Computed values

ScPtCuIn in F-43m by r²SCAN -> density of states within about 0.2 eV of the Fermi level 0.480 states/eV per atom, mean Fermi velocity 5.980 10⁵ m/s, Drude plasma energy (mean over directions) 5.262 eV, resistivity times mean free path, ρλ (mean over directions) 11.34 10⁻¹⁶ Ω m²
monoclinic Ba$_{5}$Sb$_{2}$P$_{2}$ in Cc, No. 9 by PET-OMAD-S (machine-learned potential) -> transverse speed of sound in a polycrystal 1.653 km/s, elastic Debye temperature 167.5 K
tetragonal TaTe$_{4}$ in P4/mcc, No. 124 by PET-MAD-S 1.6 (machine-learned potential) -> volume 30.3 Å³/atom; vs measured: TaTe4 (P4cc): volume = 28.89 Å³/atom (diffraction)
IrPt2Sn in P4/mmm by PBEsol -> volume 15.8 Å³/atom
monoclinic SnHgS$_{2}$ in C2, No. 5 by optB88-vdW -> volume 25.9 Å³/atom
hexagonal Cd$_{2}$InN in P6$_{3}$/mmc, No. 194 by PBEsol -> computed band gap 0.00 eV
cubic Ca$_{4}$Pt in Pm-3m, No. 221 by r²SCAN (remark: without LO-TO splitting) -> top optical phonon 216 cm-1
tetragonal TiWGe in I4mm, No. 107 by vdW-DF2 -> energy of formation 0.00 eV/atom